Simulation summary

| formula | space group | case | functional | remark | result | experiment |
|---|---|---|---|---|---|---|
| tetragonal Ru2PtCuAl | I4mm, no. 107 | - | SevenNet-l3i5 (machine-learned potential) | - | elastic constant C44 105.6 GPa | - |
| β-tin monoselenide | Cmcm, no. 63 | - | r²SCAN+rVV10 | - | volume 26.6 Å³/atom | SnSe (Fm-3m): volume 27.27 Å³/atom (diffraction) |
| monoclinic Cu2Ni3Sn2 | Cm, no. 8 | -1.2% biaxial strain parallel to (100) | GGA-PBE | - | volume 15.4 Å³/atom | - |
| antifluorite dicalcium silicide | - | - | BLYP+D3(BJ) | - | formation energy -0.62 eV/atom | Ca2Si (Pnma): formation enthalpy -168 kJ/mol (powder, 298 K, Knudsen effusion mass spectrometry and microbalance) |
| trigonal WMoS2Se2 | P3m1, no. 156 | - | PBE0@PBE | - | calculated band gap 1.82 eV | WMoS2Se2 (alloy, P63/mmc): optical gap 1.74 eV (nanostructure, UV-Vis absorbance) |
| trigonal Sc2Ge2Te5 | P-3m1, no. 164 | - | LDA | - | volume 27.1 Å³/atom | - |
| tetragonal Cu6TaVSe8 | P-4m2, no. 115 | +1% biaxial strain parallel to (001) | MACE-MPA-0 (machine-learned potential) | - | energy relative to the unstrained cell 1.063 meV/atom; mean in-plane stress, positive in tension 0.728 GPa | - |
| GaAl2Sb3 | Imm2 | - | GW (G0W0@PBE) | - | calculated smallest direct gap 1.652 eV | - |
| orthorhombic TiNbCo2 | Pmm2, no. 25 | - | GGA-PBEsol | doubtful: it includes the strain energy of another functional's geometry | formation energy -0.24 eV/atom | - |
| hexagonal MoReS4 | P-6m2, no. 187 | - | GGA-PBE | doubtful: it includes the strain energy of another functional's geometry | formation energy -0.62 eV/atom | - |
| hexagonal InGaTe3 | P63/mmc, no. 194 | - | GGA-PBEsol | - | volume 31.5 Å³/atom | - |
| YMn2Ge2C | P4/mmm | +2.25% shear strain between [100] and [001] | MACE-MPA-0 (machine-learned potential) | - | energy relative to the unstrained cell 1.463 meV/atom; shear stress 1.461 GPa | - |